Simulation summary

| crystal | space group | system | measured | functional | remark | ΔH$_f$ [eV atom⁻¹] |
|---|---|---|---|---|---|---|
| SrMg2AsP | Cmmm | 1 + 1 superlattice | - | LDA | doubtful: it includes the strain energy of another functional's geometry | -0.87 |
| Pt$_{10}$InPb | Pmmm, no. 47 | - | - | HSE06 | doubtful: it includes the strain energy of another functional's geometry | -0.23 |
| Sr$_4$CdInSi$_2$ | Pmm2, no. 25 | periodic 2/2 multilayer | - | LDA | doubtful: it includes the strain energy of another functional's geometry | -0.40 |
| L10 VIr | P4/mmm | - | - | PBEsol | - | -0.49 |
| Sc2AsS | R-3m | - | - | PBEsol | - | -1.74 |
| CdZr$_3$ | I4/mmm, no. 139 | - | - | PBEsol | - | -0.12 |
| Pd4Si | Cmmm | - | - | SOGGA | - | -0.49 |
| La$_2$Pd$_2$Ga$_4$SiGe | Pmm2, no. 25 | periodic 1/1 multilayer | - | SevenNet-0 (machine-learned potential) | - | -0.72 |
| MgCdScN | P2/c, no. 13 | periodic 2/2 multilayer | - | HSE06 | - | 0.04 |
| Hf$_2$CTe | R3m, no. 160 | - | - | PBEsol | - | -0.91 |
| Pd$_4$Ag$_2$AlGa | Pmmm, no. 47 | periodic 1/1 multilayer | - | r²SCAN+D3(BJ)-ATM | - | -0.55 |
| delta-AuSn | - | - | formation enthalpy = -30.5 kJ/mol (at 273 K, by metal solution calorimetry) | PBEsol | - | -0.21 |
| Hf$_2$TaNbCr$_8$ | P$\bar{4}$m2, no. 115 | periodic 1/1 multilayer | - | r²SCAN | - | 0.08 |
| TaNbMo$_8$ | P4/n, no. 85 | periodic 2/2 multilayer | - | SG4 | - | -0.09 |
| YInN | P3m1, no. 156 | periodic 4/4 multilayer | - | PBEsol | - | -0.58 |
| orthorhombic SrCuO$_2$ | - | - | - | PBEsol | - | -1.78 |